Simulation summary

Within B3LYP+SOC, monoclinic C2H3N [P21/c, no. 14] (external pressure of 1.5 GPa) is found to have a theoretical direct band gap of 8.369 eV.

Within r2SCAN, Sc2VAsO8 [I-4] (remark: doubtful) is found to have a hole eff. mass (directional harmonic avg.) of 2.530 mₑ.

As measured, VPt (P4/mmm) at ambient pressure has a volume of 14.08 Å³/atom (diffraction). Within r2SCAN, B19 VPt [Pmma, no. 51] (external pressure of 5 GPa) is found to have a V/N of 13.8 A^3/atom.

Within PET-OMat-S+D3(BJ) (machine-learned potential), Xe [Fm-3m] is found to have a V/N of 62.7 A^3/atom.

trigonal Be3ZnS2Te2 [P3m1, no. 156] was studied in AK13, where its hole eff. mass (directional harmonic avg.) equals 0.403 mₑ.

Within MACE-MPA-0+D3(BJ) (machine-learned potential), orthorhombic Sr2ZrPbO6 [Pmna, no. 53] is found to have a V/N of 14.6 A^3/atom.

Within PBEsol, triclinic CuPtF6 [P-1, no. 2] is found to have a formation energy per atom of -1.40 eV atom⁻¹.

Sr2Ca3Pt2 [C2/m] was studied in PBEsol, where its mean density of states in a window of roughly ±0.2 eV centred on EF equals 0.398 states/eV per atom, its G_Hill equals 16.29 GPa, its aggregate Young's modulus Y (VRH) equals 41.76 GPa, its Poisson's ratio from the Hill-averaged bulk and shear moduli equals 0.281, its longitudinal sound velocity vl (polycrystalline) equals 3.143 km s⁻¹ and its vt (polycrystal) equals 1.734 km s⁻¹.

cubic Au2ZnO4 [Fd-3m, no. 227] was studied in HSE12s (remark: doubtful: a missing or small moment may come from starting with too little spin, or none), where its theoretical VBM–CBM gap equals 0.00 eV.

Within HSE06, orthorhombic IrCo3 [Imm2, no. 44] (+0.8% biaxial strain parallel to (001)) is found to have a total magnetic moment per atom of 1.72 μ_B/atom.

Measurements on C10H8N2S2 (P21/c) at ambient pressure find a volume of 10.94 Å³/atom (153 K, diffraction). C10H8N2S2 [P21/c] (at 4 GPa) was studied in SevenNet-0+D3(BJ) (machine-learned potential), where its V/N equals 8.4 A^3/atom.

trigonal LiPdAu3C6N6 [P312, no. 149] was studied in PBEsol, where its formation energy per atom equals 0.39 eV atom⁻¹.

Experimentally, HgO (Pnma) has a = 6.612, b = 5.52, c = 3.521 Å (on the paper's own axes) and a density of 11.14 g/cm³ (298 K). Within r²SCAN+D3(BJ), orthorhombic HgO is found to have a lattice parameter a of 6.687 Å, a b of 5.492 Å, a c lattice constant of 3.534 Å, a mass density of 11.09 g cm⁻³, a mean nearest-neighbour distance of 2.057 Å and a shortest O–neighbor distance in the first coordination shell of 2.057 Å.

rhombohedral ordered Hg0.5Cd0.5S0.5Te0.5 [R3m, no. 160] (-1% biaxial strain parallel to (0001)) was studied in rev-vdW-DF2, where its V/N equals 31.0 A^3/atom.

Within MACE-MPA-0 (machine-learned potential), Mo2CrPtN [P4/mmm] is found to have a V/N of 13.1 A^3/atom.

tetragonal Fe4Co5 [I4/mmm, no. 139] was studied in PBEsol, where its mean density of states in a window of roughly ±0.2 eV centred on EF equals 0.868 states/eV per atom, its spin polarization around the Fermi energy equals -68.05 %, its G_Hill equals 103.5 GPa, its aggregate Young's modulus Y (VRH) equals 268.8 GPa, its second-order elastic constant C11 equals 300.6 GPa and its second-order elastic constant C12 equals 181.4 GPa.

In experiments on C10H8I2N2Pt (C2/c) at ambient pressure, the volume is 13.24 Å³/atom (295 K, diffraction). Within rVV10, monoclinic C10H8I2N2Pt [C2/c, no. 15] (external pressure of 1.5 GPa) is found to have a V/N of 11.8 A^3/atom.

Y3RuZn3Ge2 [P-62m] was studied in optB88-vdW, where its mean density of states in a window of roughly ±0.2 eV centred on EF equals 0.483 states/eV per atom.

trigonal CoNiCl6 [P-31m, no. 162] (uniaxial strain ε = +2% along [0001]) was studied in r²SCAN+rVV10 (remark: doubtful: the average over energy may be far from the value at the Fermi level itself, and can even change the other way), where its mean density of states in a window of roughly ±0.2 eV centred on EF equals 0.473 states/eV per atom.

Within LDA, orthorhombic Zr3Bi2Sb [Cmcm, no. 63] (uniaxial strain ε = -3% along [010]) is found to have a mean density of states in a window of roughly ±0.4 eV centred on EF of 0.664 states/eV per atom.

Within HSEsol, Co2NiIr2Al5 [P1] (Cm order) is found to have a total magnetic moment per atom of 0.23 μ_B/atom.

rhombohedral In2Al5P6As [R3m, no. 160] was studied in PET-MAD-S 1.6+D3(BJ) (machine-learned potential), where its formation energy per atom equals -0.58 eV atom⁻¹.

Ba2CaAu [Pmmn] was studied in r2SCAN, where its V/N equals 44.8 A^3/atom.

Experimentally, HfSe2 (P-3m1) has a band gap of 1.1 eV. tetragonal HfSe2 [P42/nmc, no. 137] was studied in HISS, where its theoretical VBM–CBM gap equals 1.07 eV.

Within r2SCAN, W2CoPt [Pmmm] is found to have a V/N of 14.4 A^3/atom.

Within MACE-MPA-0 (machine-learned potential), orthorhombic PbO2 [Pnma, no. 62] (under biaxial strain of +1.5% in the (010) plane, other dimensions fixed) is found to have an E(ε) − E(0) of 4.363 meV atom⁻¹ and a ⟨σ∥⟩ (tension positive) of 3.148 GPa.

GdAgS2 [I41md] was studied in HSE06, where its hole eff. mass (directional harmonic avg.) equals 0.508 mₑ and its largest single-site spin moment (m_max) equals 6.965 μB.

orthorhombic K2Au2TiTe4 [C222, no. 21] was studied in HSE06, where its formation energy per atom equals -0.72 eV atom⁻¹.

Within RPA@r²SCAN, hexagonal CaMgPH [P63mc, no. 186] (remark: doubtful: it includes the strain energy of another functional's geometry) is found to have a formation energy per atom of -0.91 eV atom⁻¹.

Within MACE-MPA-0 (machine-learned potential), tetragonal Nb2FeZn [P4/mmm, no. 123] (remark: without LO-TO splitting) is found to have a highest-frequency Γ mode without LO–TO splitting of 210 1/cm.

Within HSE06, NaH3NBr [P21] is found to have a theoretical direct band gap of 5.350 eV.

rhombohedral AgInSTe [R3m, no. 160] was studied in HSE06, where its lowest ω_opt(Γ) (< 0 if imaginary) equals 24.85 1/cm.